C3H12B5NO10 in P-1, No. 2 was studied in r2SCAN+rVV10, where its DOS effective mass m_d* of the conduction band equals 0.94 m₀, its effective density of states in the conduction band at 300 K equals 2.3e+19 cm^-3, its energy separation between the two lowest conduction bands equals 1.06 eV, its hole eff. mass equals 11 m₀, its hole DOS mass m_dh equals 9.6 m₀ and its effective density of states for holes at T = 300 K equals 7.5e+20 cm^-3.
CsLaMgI6 in P312, No. 149 was studied in r2SCAN + SOC, where its valence-band spin splitting equals 10 meV, its valence-band spin-splitting coefficient α equals 0.08 eV Å and its CB spin splitting equals 1 meV.
Within r2SCAN, ScTiC2 in P63/mmc is found to have a resistivity–mean free path product along the worst axis of 18.1 ×10⁻¹⁶ Ω m².
YAgZn4 in P6/mmm, No. 191 was studied in r2SCAN, where its ⟨V_Bader⟩(Y) equals 16.3 Å^3, its ⟨V_Bader⟩(Ag) equals 19.1 Å^3 and its ⟨V_Bader⟩(Zn) equals 17.4 Å^3.
Within r2SCAN+rVV10, FrHgCl2 in I4mm, No. 107 is found to have a V/N of 33.5 A^3/atom.
Within r2SCAN, SrYNi2P2 in P6_3/mmc, No. 194 is found to have a Ni–P nearest-neighbor distance of 2.25 Å, an Y–Ni nearest-neighbor distance of 2.96 Å and a Sr–P nearest-neighbor distance of 3.18 Å.
Within r2SCAN, aluminum (Al) in P4_132, No. 213 is found to have a ⟨V_Bader⟩(Al) of 16.4 Å^3.
Within r2SCAN, UPdGa in P-62m is found to have a per-atom electron population of the occupied Ga(4s) states of 1.1, a normalized first moment of the occupied Ga 4s projected density of states about E_F of -6.41 eV, a per-atom electron population of the occupied Ga(4p) states of 2.0 and a normalized first moment of the occupied Ga 4p projected density of states about E_F of -2.64 eV.
BaCuSb in P-6m2 was studied in r2SCAN+rVV10, where its V/N equals 28.7 A^3/atom.
MnAuPaO6 in P4_2nm, No. 102 was studied in r2SCAN+U, where its formation energy relative to the convex hull equals 199 meV per atom, its density equals 8.30 g/cm^3 and its energy of formation including the spin-orbit interaction equals -2.039 eV/atom.
Within r2SCAN, Y3Mg2Rh3Zn in Amm2, No. 38 is found to have a main component V_zz of the EFG tensor at Mg of -0.74 ×10²¹ V/m², an asymmetry parameter of the electric field gradient at Mg of 0.56, a Mg quadrupolar coupling constant C_Q (absolute value) of 3.55 MHz, a highest Mg NQR frequency of 1.01 MHz, a main component V_zz of the EFG tensor at Zn of 2.69 ×10²¹ V/m² and an asymmetry parameter of the electric field gradient at Zn of 0.23.
Within r2SCAN, LaRhAl4 in Cmcm, No. 63 is found to have a Bader partial charge averaged over La sites of 1.26 e, a Bader partial charge averaged over Rh sites of -3.92 e and a Bader partial charge averaged over Al sites of 0.66 e.
lutetium hafnate (Lu2Hf2O7) in C2/m, No. 12 was studied in r2SCAN, where its incompressibility equals 119 GPa.
Within r2SCAN+rVV10, AsP in R-3m is found to have an Im ε_inter at ħω = 0.5 eV of 9.8, an Im ε_inter at ħω = 0.75 eV of 13, an Im ε_inter at ħω = 1 eV of 17, an Im ε_inter at ħω = 1.25 eV of 19, an Im ε_inter at ħω = 1.5 eV of 16 and an Im ε_inter at ħω = 2 eV of 15.
Sr2MnRh4Sb3 in P-4m2, No. 115 was studied in r2SCAN, where its strontium 4d density of states at the Fermi energy per eV per strontium atom equals 0.40, its manganese 3d density of states at the Fermi energy per eV per manganese atom equals 0.18, its rhodium 4d density of states at the Fermi energy per eV per rhodium atom equals 0.59, its antimony 5s density of states at the Fermi energy per eV per antimony atom equals 0.025 and its antimony 5p density of states at the Fermi energy per eV per antimony atom equals 0.51.
Na2MgPo2 in Ibam, No. 72 was studied in HSE06, where its computed electronic band gap equals 1.79 eV.
Within r2SCAN+rVV10, Zr4PTe5 in C2/m, No. 12 is found to have a ħω_p of 2.23 eV, an rms electron group velocity at E_F of 4.05 ×10⁵ m/s, a product of electrical resistivity ρ and carrier mean free path λ of 42.2 ×10⁻¹⁶ Ω m², a ħω_p,min of 1.04 eV, a maximum plasma energy ħω_p of 3.25 eV and a ρλ along the most favorable axis of 20.0 ×10⁻¹⁶ Ω m².
Within r2SCAN+U+rVV10, Cs2LiMoCl6 in R-3m, No. 166 is found to have a formation energy relative to the convex hull of 0.0 meV per atom and a density of 3.62 g/cm^3.
Within r2SCAN+U, In3V2F9 in R-3c, No. 167 is found to have a spacing between the uppermost valence band and the next one of like spin of 0.00 eV.
Within r2SCAN, RhPd3Cu2 in P4/mmm, No. 123 is found to have a ΔH_f of -0.04 eV/atom.
Measurements on MnBC5O5Cl2 (Fdd2) find a volume of 17.30 Å³/atom (173 K, diffraction). MnBC5O5Cl2 in Fdd2, No. 43 was studied in r2SCAN+U+rVV10, where its V/N equals 16.2 A^3/atom.
SmDy2YN4 in P2/m was studied in r2SCAN, where its ΔH_f equals -1.91 eV/atom.
Ta6W5Fe in Immm, No. 71 was studied in r2SCAN, where its largest on-site spin moment (sphere-integrated) equals 1.66 μ_B.
YCu4Au8 in I4/mmm was studied in r2SCAN, where its elastic stiffness constant C11 equals 209 GPa, its elastic stiffness constant C12 equals 108 GPa, its elastic stiffness constant C13 equals 106 GPa, its elastic stiffness constant C33 equals 170 GPa, its elastic stiffness constant C44 equals 21.7 GPa and its elastic stiffness constant C66 equals 32.5 GPa.
Within r2SCAN, MnNi4Sn in C2/m, No. 12 is found to have a logarithmic volume derivative of the magnetic moment of 0.91 and a bulk modulus (K) of 166 GPa.
Within r2SCAN+rVV10, La6TcBr10 in P-1, No. 2 is found to have a net spin moment of 0.00 μB per atom.
Na3AlS3 in P2_1/c, No. 14 was studied in r2SCAN shifted to the HSE06 gap, where its direct optical absorption onset E_onset at 1 μm⁻¹ equals 4.40 eV, its computed absorption onset energy minus bandgap equals 0.33 eV, its direct optical absorption onset E_onset at 10 μm⁻¹ equals 5.10 eV, its coefficient of direct absorption for 589 nm light equals 0.00 per μm and its photovoltaic efficiency limit of a 0.5 μm film from direct optical transitions equals 0.0 %.
Within r2SCAN+rVV10, AgSn2Te4 in R-3m, No. 166 is found to have a shear modulus G of 17.3 GPa, an E-modulus of 44.8 GPa, a Poisson coefficient of 0.30, a density of 6.88 g/cm^3, a bulk modulus (K) of 33.5 GPa and a universal anisotropy factor A_U of 1.1.
Within r2SCAN+rVV10, SnGe2Se6 in C2/c, No. 15 is found to have an incompressibility of 23 GPa.
Cr2CoB2 in P4/mbm, No. 127 was studied in r2SCAN, where its main component V_zz of the EFG tensor at Cr equals -0.88 ×10²¹ V/m², its asymmetry parameter of the electric field gradient at Cr equals 0.23, its Cr quadrupolar coupling constant C_Q (absolute value) equals 3.18 MHz, its highest Cr NQR frequency equals 1.60 MHz, its main component V_zz of the EFG tensor at Co equals 0.76 ×10²¹ V/m² and its asymmetry parameter of the electric field gradient at Co equals 0.00.
Within r2SCAN+rVV10 shifted to the HSE06 gap, C26H26Cd2N4O10 in P-1, No. 2 is found to have a direct optical absorption onset E_onset at 1 μm⁻¹ of 4.37 eV, a computed absorption onset energy minus bandgap of 0.02 eV, a direct optical absorption onset E_onset at 10 μm⁻¹ of 4.85 eV, a coefficient of direct absorption for 589 nm light of 0.00 per μm and a photovoltaic efficiency limit of a 0.5 μm film from direct optical transitions of 0.0 %.
Within r2SCAN+U, K2FeNp3O12 in P-1, No. 2 is found to have a V/N of 17.6 A^3/atom.